Computed values

Calculations on Hf₈TeSeS₂ (space group Imm2, no. 44) with PET-OMat-S (machine-learned potential) yield an atomic volume of 21 Å³ per atom.

Calculations on TiCrAlC (space group P6̄m2, no. 187) with PBEsol yield an atomic volume of 12 Å³ per atom.

With HSE06, we obtain for CaCu₂O₂ (space group I4₁/amd, no. 141) an atomic volume of 13 Å³ per atom.

Calculations on ThSe₂Cl₂ (space group C2/m, no. 12) with r2SCAN+D3(BJ) yield an atomic volume of 30 Å³ per atom.

With PBEsol, we obtain for Ti₅Se₄ (space group I4/m, no. 87) an atomic volume of 18 Å³ per atom.

Calculations on Ni₇PdCu₂Ag₂ (space group P1, no. 1) with PBEsol yield an atomic volume of 12 Å³ per atom.

With r²SCAN, we obtain for CoNi₃B₄ (space group Pm, no. 6) an atomic volume of 8 Å³ per atom.

With r2SCAN+SOC, we obtain for NbSiSb (space group P4/nmm, no. 129) an atomic volume of 18 Å³ per atom.

With r²SCAN, we obtain for Nb₂CoAl₃ (space group P6₃/mmc, no. 194) an atomic volume of 15 Å³ per atom.

Calculations on CoCu₂ (space group Fm3̄m, no. 225) with MACE-MPA-0 (machine-learned potential) yield an atomic volume of 15 Å³ per atom.

With r2SCAN+D3(BJ), we obtain for Sc₅ZrAu₄ (space group P4/mmm, no. 123) an atomic volume of 20 Å³ per atom.

With PBEsol, we obtain for SnAg2InBi (space group P3m1) an atomic volume of 25 Å³ per atom.

Calculations on Cu₂HfSe₃ (space group P2₁/m, no. 11) with r2SCAN+D3(BJ)-ATM yield an atomic volume of 22 Å³ per atom.

Calculations on HfCo2Ga5 (space group I4/mmm) with r²SCAN yield an atomic volume of 14 Å³ per atom.

With r²SCAN, we obtain for CsGeTaS₅ (space group P1̄, no. 2) an atomic volume of 28 Å³ per atom.

Calculations on Hf₃ZrN₃ (space group R3m, no. 160) with SevenNet-0 (machine-learned potential) yield an atomic volume of 13 Å³ per atom.

Calculations on YNbO₄ (space group I4₁/amd, no. 141) with r²SCAN yield an atomic volume of 15 Å³ per atom. Experiment gives YNbO4 (C2/c) a volume of 12.36 Å³/atom (diffraction).

Calculations on Ta₃VPt₈Ni₄ (space group I222, no. 23) with PBEsol yield an atomic volume of 14 Å³ per atom.

Calculations on RbKCu₂H₄ (space group F4̄3m, no. 216) with r²SCAN yield an atomic volume of 14 Å³ per atom.

With r²SCAN, we obtain for Ga₄Al₆P₂Sb₃As₅ (space group C2, no. 5) an atomic volume of 24 Å³ per atom.

Calculations on TaMo₃S₄Se₄ (space group Pm, no. 6) with rVV10 yield an atomic volume of 20 Å³ per atom.

With SevenNet-0 (machine-learned potential), we obtain for HfSnO₄ (space group P2/c, no. 13) an atomic volume of 12 Å³ per atom.

Calculations on BaRh₂GaAs (space group I4mm, no. 107) with PBEsol yield an atomic volume of 20 Å³ per atom.

Calculations on thortveitite-type Ca2As2O7 (space group C2/m) with PBEsol yield an atomic volume of 14 Å³ per atom.

Calculations on Cs3K2NaP3H3 (space group R3) with PBEsol yield an atomic volume of 29 Å³ per atom.

With MACE-MPA-0 (machine-learned potential), we obtain for RhAsS (space group Pmn2₁, no. 31) an atomic volume of 17 Å³ per atom.

With MACE-MPA-0 (machine-learned potential), we obtain for Ir₅Rh₄ (space group Immm, no. 71) an atomic volume of 14 Å³ per atom.

With PET-OMAD-S (machine-learned potential), we obtain for BaCaZn2Ge2 (space group P-3m1) an atomic volume of 24 Å³ per atom.

Calculations on TeO₃ (space group C2/m, no. 12) with r2SCAN+D3(BJ) yield an atomic volume of 14 Å³ per atom. In the lab, TeO3 (R-3c) shows a volume of 11.27 Å³/atom (diffraction).

With PET-MAD-S 1.6 (machine-learned potential), we obtain for Li₃LaAgAu₃ (space group Cm, no. 8) an atomic volume of 19 Å³ per atom.

With PET-OMat-S (machine-learned potential), we obtain for Cs2ThIBr5 (space group I4mm) an atomic volume of 45 Å³ per atom.

Calculations on Ta5Ru (space group P4/mmm) with r²SCAN yield an atomic volume of 17 Å³ per atom.